With DFT-PBEsol, we obtain for Pt$_{6}$CdAg$_{3}$ (Pm, #6) (+2.25% (010) biaxial strain) (remark: doubtful) an energy relative to the unstrained cell of 16.92 meV/atom.

With SevenNet-0 (machine-learned potential), we obtain for Sr$_{5}$TeS$_{3}$Se (Cm, #8) a transverse speed of sound in a polycrystal of 2.354 km/s and an elastic Debye temperature of 249.4 K.

Calculations on ZnZrTa (Cmme, #67) with HSE12 yield a density of states within about 0.2 eV of the Fermi level of 0.571 states/eV per atom.

With DFT-PBEsol, we obtain for Au$_{4}$In$_{7}$Pd (P$\bar{4}$3m, #215) a density of states within about 0.4 eV of the Fermi level of 0.411 states/eV per atom.

With LAK, we obtain for MoTaV$_{2}$Ge$_{2}$ (P4mm, #99) a formation energy of -0.27 eV/atom.

Calculations on SrCaSc$_{2}$P$_{2}$O$_{2}$ (Pm, #6) with DFT-PBEsol yield an electron effective mass of 1.05 m_e.

With HSE06+D3, we obtain for TiAsPO6F2 (P3m1) a volume of 13.6 Å³/atom.

With DFT (r2SCAN), we obtain for AlInSe2 (Cm) a volume of 23.3 Å³/atom.

With DFT (r2SCAN), we obtain for Ag$_{3}$ScIn$_{2}$Te$_{6}$ (C2, #5) a density of 5.549 g/cm³, a mean distance to the nearest neighbour of 2.798 Å, a lattice constant a of 14.56 Å, a lattice constant b of 6.447 Å, a lattice constant c of 9.187 Å and a β of the conventional cell of 108.8 °.

With MACE-MPA-0 (machine-learned potential), we obtain for Ti$_{6}$Sn$_{2}$O (P$\bar{3}$m1, #164) a shear modulus (Hill average) of 52.67 GPa, a Young's modulus (Hill average) of 140.0 GPa, an elastic constant C11 of 203.9 GPa, an elastic constant C12 of 105.9 GPa, an elastic constant C13 of 90.88 GPa and an elastic constant C33 of 247.8 GPa.

With DFT (r2SCAN), we obtain for TaRh2Al (P4/mmm) a bulk modulus of 237 GPa.

Calculations on LiCuGa$_{2}$Se$_{2}$S$_{2}$ (C2, #5) (+2.4% (010) biaxial strain) with PET-OMat-S+D3(BJ) (machine-learned potential) yield an energy relative to the unstrained cell of 4.522 meV/atom and a mean in-plane stress, positive in tension of 1.456 GPa.

With HSE06+D3(BJ), we obtain for La$_{2}$SeF$_{2}$Cl$_{2}$ (R$\bar{3}$m, #166) a theoretical band gap of 3.66 eV.

With DFT (r2SCAN), we obtain for SrLuPt$_{2}$Ga$_{2}$ (P$\bar{3}$m1, #164) a resistivity at 300 K of 23.2 μΩ cm.

With DFT (r2SCAN), we obtain for VPt$_{3}$ (Pm$\bar{3}$m, #221) (under uniaxial strain of -2% in the [111] direction) a lattice constant a of 3.887 Å, a density of 18.00 g/cm³, a mean distance to the nearest neighbour of 2.725 Å, a shortest distance from Pt to its first shell of neighbours of 2.725 Å, a longest distance from Pt to its first shell of neighbours of 2.772 Å and a mean transverse strain of 0.556 %. Measurements on unstrained VPt3 (Pm-3m) find a = 3.87 Å (diffraction).

Calculations on InAlSTe (Pm, #6) (+1% (001) biaxial strain) with DFT-PBEsol yield a static dielectric constant of 20.0.